DFT results

Within PW91, Sb_Se (next to 2 Ta and 1 Zr) in a sheet of HfZrTaSe6 (1 in 18) is found to have a work function of 5.03 eV.

Within GGA-PBEsol, a (110) film of CoSi2 (about 8 Å thick, with W for the outermost Si) is found to have a work function of 5.15 eV.

Within vdW-DF-C09, a (001) film of Ni2Cu3 (about 12 Å thick ({110} on the underlying cubic axes), with Au for the outermost Cu) is found to have a work function of 5.24 eV.

An atomically thin sheet of HfTiS2Se2 (under -1.6% of biaxial strain in its plane) was studied in GGA-PBEsol, where its work function equals 5.43 eV.

Within GGA-PBEsol, the (11-20) surface of WC-type tantalum mononitride (8.8 Å film) is found to have a work function of 4.49 eV. As measured, TaN (phase not stated) has a work function of 4.3 eV (film, approximate, gate metal).

Within SCAN, the (100) surface of orthorhombic MoWSi4 in No. 65 (9.0 Å film) is found to have a work function of 4.29 eV.

The (001) surface of Co2Cu in P2/m (18.2 Å film) was studied in r2SCAN+rVV10, where its work function equals 5.03 eV.

The (100) surface of Ag3Al in I4/mmm (8.0 Å film) was studied in GGA-PBEsol (remark: doubtful: the k-mesh, or the interpolation on it, may be too coarse), where its work function equals 4.37 eV.

Within GGA-PBE, Ga_Pt (next to 3 S and 3 Se) in a sheet of Pt4S4TeSe3 (8.33% Ga) (remark: doubtful) is found to have a work function of 6.14 eV.

Within GGA-PBE, the (010) surface of monoclinic CSi2 in No. 12 (9.7 Å film) is found to have a work function of 4.54 eV.

The (10-10) surface of trigonal Hf2ZrCN2 in No. 164 (11.2 Å film) was studied in GGA-PBE, where its work function equals 3.71 eV.

Within PBE+D3(BJ), Cu_Zn in a sheet of ZIS (under +1.2% of biaxial strain in its plane, 1 in 4) (remark: doubtful) is found to have a work function of 4.33 eV.

Within GGA-PBEsol, the (10-10) surface of hexagonal zirconium mononitride in No. 194 (8.2 Å film) is found to have a work function of 3.42 eV. In experiments on ZrN (Fm-3m), the work function is 3.9 eV.

The (110) surface of cubic MgLiSn in No. 216 (11.2 Å film) was studied in LDA, where its work function equals 4.05 eV.

Within GGA-PBEsol, the (110) surface of tetragonal TiCoCuAl in No. 99 (4.0 Å film) is found to have a work function of 4.35 eV.

Within GGA-PBEsol, the (10-11) surface of corundum-type titanium sesquioxide (8.3 Å film) is found to have a work function of 3.55 eV. In experiments on Ti2O3 (R-3c), the work function is 3.9 eV (single crystal, (10-12) face, UHV cleaved).

Within vdW-DF-cx, an atomically thin sheet of hexagonal niobium diselenide in No. 194 (3 layers) is found to have a work function of 5.70 eV. Measurements on NbSe2 (P63/mmc) find a work function of 5.9 eV.

Within r²SCAN, the (100) surface of tetragonal YRu2Si2 in No. 139 (8.3 Å film) is found to have a work function of 4.47 eV.

Within RPBE, the (100) surface of Mn2Fe2Co in C2/m (11.5 Å film) is found to have a work function of 3.51 eV.

An atomically thin sheet of ZrSnSe2S2 was studied in GGA-PBEsol, where its work function equals 5.88 eV.

Within AM05, the (11-20) surface of hexagonal NiPt in No. 187 (6.7 Å film) is found to have a work function of 4.58 eV.

Within PW91, the (11-20) surface of SrSi2 in R-3m (9.7 Å film) is found to have a work function of 3.23 eV.

Within r2SCAN+SOC, the (111) surface of cubic Tl2WCl6 in No. 225 (5.8 Å film) is found to have a work function of 4.65 eV.

The (11-20) surface of hexagonal tungsten(VI) oxide in No. 191 (4.9 Å film) was studied in GGA-PBE, where its work function equals 5.74 eV. Experiment gives WO3 (P21/c) a work function of 5.7 eV.